First-principles data

Crystal  Symmetry  Functional  Log moment slope with log volume  Hydrostatic bulk modulus [GPa]  experiment
Sc₄C (scandium carbide)  P3̄m1, no. 164  r2SCAN  0.78  63.0  -
LaCrOSe₂  C2/m, no. 12  r2SCAN  0.43  95.7  -
Ca8ZnSn2  C2/m  r2SCAN  2.98  24.3  -
Gd₂Ti₂O₇ (gadolinium titanium oxide)  Cmc2₁, no. 36  r2SCAN  0.03  143  Gd2Ti2O7 (Fd-3m): bulk modulus 176 GPa (high-pressure X-ray diffraction)
Ba₄MnP₄ (barium manganese phosphide)  P4₂/nmc, no. 137  r2SCAN+rVV10  0.73  42.4  -
CePd₂Si (cerium palladium silicide)  Pnma, no. 62  r2SCAN  0.92  111  -
NbCo intermetallic  Cmcm, no. 63  r2SCAN  3.94  190  -
Ba2CaMnO6  C2/c  r2SCAN+U  0.12  113  -